First-principles data

We ran r2SCAN on AgAlSbS4 (space group Imma, orthorhombic) and found that its ε″ (interband, 0.5 eV) is 1.7, its ε″ (interband, 0.75 eV) is 0.44, its ε″ (interband, 1 eV) is 1.3, its ε″ (interband, 1.25 eV) is 2.0, its ε″ (interband, 1.5 eV) is 1.6 and its ε″ (interband, 2 eV) is 1.5.

We ran r²SCAN+rVV10 on KAt (space group Fm-3m) and found that its pressure coefficient of the band gap dE_g/dP is 133 meV/GPa, its computed band gap volume deformation potential is -1.69 eV, its computed a_V (lowest direct gap) is -1.69 eV and its bulk modulus of elasticity is 12.7 GPa.

We ran r2SCAN on Mn2Pd3Cu2 (space group C2/m, monoclinic) and found that its principal EFG component V_zz at the Mn site is -1.42 ×10²¹ V/m², its η of the EFG at Mn is 0.89, its magnitude of the Mn quadrupole coupling constant is 11.4 MHz, its highest Mn NQR frequency is 3.06 MHz, its principal EFG component V_zz at the Cu site is -0.79 ×10²¹ V/m² and its η of the EFG at Cu is 0.94.

When La2Cu2In (space group Pbam) is calculated with r2SCAN, the average volume per atom is 24.4 Å³ per atom. Experiment gives La2Cu2In (P4/mbm) a volume of 24.39 Å³/atom (diffraction).